DFT results

compound; space group; system; theory; remark; result; experiment
B1 sodium iodide; -; -; r2SCAN; -; volume 34 Å³/atom; volume 33.90 Å³/atom (diffraction)
cotunnite-type thorium disulphide; -; -; PET-OMATPES (a learned potential that was trained on r2SCAN), at its own relaxed structure and not DFT's; -; volume 23 Å³/atom; volume 22.29 Å³/atom (diffraction)
cubic diindium trioxide; -; -; r2SCAN+D4; -; volume 13 Å³/atom; volume 12.94 Å³/atom (diffraction)
tetragonal terbium tetraboride; P4/mbm, No. 127; -; BLYP; -; "elastic constant C33 407 GPa; elastic constant C44 102 GPa; elastic constant C66 128 GPa"; -
cubic V4GaS8; -; -; SCAN; -; "elastic constant C33 138 GPa; elastic constant C44 54.8 GPa; elastic constant C66 54.8 GPa"; -
cubic perovskite potassium metatantalate; -; -; optB86b-vdW; the highest polar mode's; TO phonon at Γ 528 cm⁻¹; -
orthorhombic barium silver tin sulfide (BaAg2SnS4); I222, No. 23; -; r2SCAN, corrected for spin-orbit coupling; -; energy of formation -0.9 eV/atom; -
alpha-anhydrous cadmium sulfate; -; -; PBEsol; -; "lattice constant a 6.525 Å; lattice constant b 4.732 Å; lattice constant c 4.766 Å"; a = 6.558, b = 4.698, c = 4.719 Å (diffraction, on the paper's own axes)
antigorite m = 17 (Mg48Si34O147H62); -; -; PBE+D3; it relaxed far from the starting structure; energy of formation -2.3 eV/atom; formation enthalpy -70905 kJ/mol (antigorite, 298 K, natural sample B, slight iron content, drop solution calorimetry)
orthorhombic lanthanum rhodium oxide; Pnma, No. 62; -; HSE06; -; theoretical band gap 2.2 eV; band gap 1.35 eV
monoclinic thallium tin sulfide (Tl2SnS3); C2/m, No. 12; -; r2SCAN; -; volume 28 Å³/atom; volume 27.15 Å³/atom (diffraction)
CsGeB3O7; Pna21; -; revPBE; -; energy of formation -2.1 eV/atom; -
pyrite-type osmium diselenide; -; -; r2SCAN, corrected for spin-orbit coupling; -; energy of formation -0.3 eV/atom; formation enthalpy -136 kJ/mol (powder, 298 K, torsion effusion decomposition pressures)
hcp rhenium; -; -; vdW-DF2; -; "lattice constant a 2.837 Å; lattice constant c 4.574 Å"; a = 2.76, c = 4.46 Å (hcp, 298 K)
tetragonal cerium ruthenium silicide (CeRu2Si2); I4/mmm, No. 139; -; BEEF-vdW; -; volume 17 Å³/atom; volume 17.15 Å³/atom (diffraction)
hexagonal PrNi5 intermetallic; P6/mmm, No. 191; -; LAK; -; volume 15 Å³/atom; volume 14.12 Å³/atom (diffraction)
CsYTe3O8; R-3; on the r2SCAN structure; HSE06 with spin-orbit coupling; -; theoretical band gap 4.6 eV; -
cubic calcium aluminum tungsten oxide (Ca4Al6WO16); I-43m, No. 217; -; HSE06; -; "isotropic shear modulus 37.5 GPa; isotropic Young's modulus 98.7 GPa; isotropic Poisson's ratio 0.315; elastic constant C11 116 GPa; elastic constant C12 75.3 GPa; elastic constant C13 75.3 GPa"; -
Ruddlesden-Popper ZrBa2S4; -; -; BLYP; -; theoretical least direct gap 0.94 eV; -
thenardite-type cadmium orthosilicate; -; structure relaxed at the r²SCAN level; AFQMC; in a supercell of 14 atoms, carried to the infinite crystal by the RPA; volume 12 Å³/atom; -
orthorhombic lithium caesium sulphate; Pnma, No. 62; -; B3LYP; -; volume 17 Å³/atom; volume 16.19 Å³/atom (diffraction)
α-sodium tetrathioantimonate; -; -; optB88-vdW; -; theoretical least direct gap 1.74 eV; -
CuV2S4; Fd-3m; -; PBE0; -; theoretical band gap 0.0 eV; band gap 0 eV (spinel, a metal, no gap)
PrAlO3; R-3c; -; r2SCAN+D3; -; volume 11 Å³/atom; volume 10.78 Å³/atom (diffraction)